Simulation summary

When CuCl (P63mc) is measured, the volume is 21.25 Å³/atom (diffraction).
Task: estimate the CHGNet 0.3.0+D3(BJ) (machine-learned potential) result for wurtzite copper(I) chloride in P6_3mc.
Answer: volume 18.7 Å3/atom

In the lab, AgCd (Pm-3m) shows a volume of 18.46 Å³/atom (diffraction).
Q: What does PET-OMat-S (machine-learned potential) give for AgCd in P4/mmm (remark: doubtful: it relaxed to a cell whose proportions differ from the given one's by over 8%)?
A: The volume is 19.5 Å3/atom.

Q: What does SevenNet-0 (machine-learned potential) give for CaO6Ru2Sr in I-42m ([100] axis strained uniaxially by +1%)?
A: The volume is 12.2 Å3/atom.

Q: What does SevenNet-l3i5+D3(BJ) (machine-learned potential) give for In5Ga3Te3Se5 in Cm?
A: The volume is 30.1 Å3/atom.

Task: estimate the PBEsol result for Ba2BiO6Ta in R-3 (-2% (0001) biaxial strain).
Answer: volume 15.4 Å3/atom

Task: estimate the PBE result for HgLiNa in P-6m2.
Answer: volume 23.7 Å3/atom

Task: estimate the PBE+D3(BJ) result for KInSn2O6 in P4/mmm.
Answer: volume 13.5 Å3/atom

Experiment gives unstrained CaCH2O3Cl (C2/m) a volume of 11.88 Å³/atom (diffraction).
Task: estimate the PET-MAD-S 1.6 (machine-learned potential) result for CaCH2O3Cl in C2/m (+1% biaxial strain in the (001) plane).
Answer: volume 12.0 Å3/atom

Q: What does SevenNet-l3i5 (machine-learned potential) give for HfSnO4 in R-3m (at 15 GPa)?
A: The volume is 10.5 Å3/atom.

Q: What does PBE+D3(BJ) give for Al4BiP2Sb in Pmm2 ([010] axis strained uniaxially by +1.2%)?
A: The volume is 25.4 Å3/atom.

In the lab, LaOI (P4/nmm) shows a volume of 26.12 Å³/atom (diffraction).
Q: What does PBE give for LaOI (lanthanum oxyiodide) in P4/nmm?
A: The volume is 29.3 Å3/atom.

Q: What does r2SCAN give for Ca2O6PbSn in I4/m (under an applied pressure of 6 GPa)?
A: The volume is 12.8 Å3/atom.

Task: estimate the rigid-ion Morse (force field) result for GeMgO6SnZn in R3 (under an applied pressure of 2 GPa).
Answer: volume 10.4 Å3/atom

Task: estimate the LDA result for GeSi7 in P-4m2.
Answer: volume 20.2 Å3/atom

Task: estimate the MACE-MPA-0 (machine-learned potential) result for Rb4S4V in P-43m (-1% (110) biaxial strain).
Answer: volume 32.2 Å3/atom

As measured, TaGe2 (P6222) has a volume of 15.79 Å³/atom (diffraction).
Q: What does MACE-MPA-0 (machine-learned potential) give for TaGe2 (tantalum digermanide) in Pnma?
A: The volume is 16.9 Å3/atom.